1. BaTaWO6 in F-43m: r²SCAN magnetization M 0.00 μB per atom
2. Li3CrO4 in Pmn21: r²SCAN enthalpy of formation -2.21 eV per atom
3. Rb₃TbS₃ in C2/m: HSE06 (remark: 4f levels left out) calculated Eg (direct) 3.41 eV
4. KAuI₃ in P2₁/c: r2SCAN+rVV10 enthalpy of formation -0.73 eV per atom
5. HfNb₃Re₄C₂ in P4mm: r²SCAN shear modulus 158 GPa, Young's modulus 400 GPa
6. Ba2YInSe5 in Cmc21: PBE magnetization M 0.00 μB per atom
7. CsPbTaO₄ in Pnma: HSEsol calculated energy band gap 5.01 eV
8. Zr₄Os₃Cl₂ in I4/mmm: PBE enthalpy of formation -0.81 eV per atom
9. CsBa3Ge24 in Fm-3m: r²SCAN magnetization M 0.00 μB per atom
10. ordered LiFeTe₀.₅Se₁.₅ in C2: r²SCAN magnetization M 0.00 μB per atom
11. Rb₂GeS₃ in C2/m: the RPA on the volume (on PBEsol's orbitals) V0 (RPA) 30.07 Å3/atom [measured: volume 30.40 Å³/atom (296 K, diffraction)]
12. Lu2YBi3 in P63/mcm: r²SCAN calculated energy band gap 0.00 eV
13. RbCoO₂ in Pca2₁: PBE+U magnetization M 0.00 μB per atom
14. Tl4HgSeS2 in Ibam: r2SCAN+rVV10 shear modulus 9 GPa, Young's modulus 25 GPa
15. BaAg₂C₃S₂ in P-3m1: r2SCAN+rVV10 enthalpy of formation -0.61 eV per atom
16. beta-tellurium(I) iodide in C2/m: HSE06 calculated Eg (direct) 1.62 eV [measured: TeI (α, P-1): optical gap 1.0 eV (powder, diffuse reflectance)]
17. Cr₂SI₂ in Fddd: r2SCAN+rVV10 magnetization M 1.60 μB per atom
18. defect chalcopyrite mercury gallium telluride in I-4: HSE06+D3 magnetization M 0.00 μB per atom
19. hexagonal mercury monoxide in P3₁21: r2SCAN+rVV10 enthalpy of formation -0.45 eV per atom [measured: formation enthalpy -21.4 kcal/mol (hexagonal, 298 K)]
20. Ti₃Si in Pm-3n: PBE calculated density 4.57 g/cm³, signed distance to the hull of all other phases (positive above) 67 meV/atom, cohesive energy of the solid 5.55 eV per atom, DOS(EF) 1.56 per eV per atom
21. Ba₂VO₄ in P2₁/c: r2SCAN+U (remark: the magnetic order is undecided) magnetization M 0.00 μB per atom
22. Ag₃BCl₆ in C2/m: r²SCAN calculated density 3.69 g/cm³, signed distance to the hull of all other phases (positive above) 28 meV/atom, cohesive energy of the solid 3.06 eV per atom
23. 2H-barium manganese trioxide in P6₃/mmc: HSE06 enthalpy of formation -2.31 eV per atom
24. KCu₆As₃ in Cm: PBEsol magnetization M 0.00 μB per atom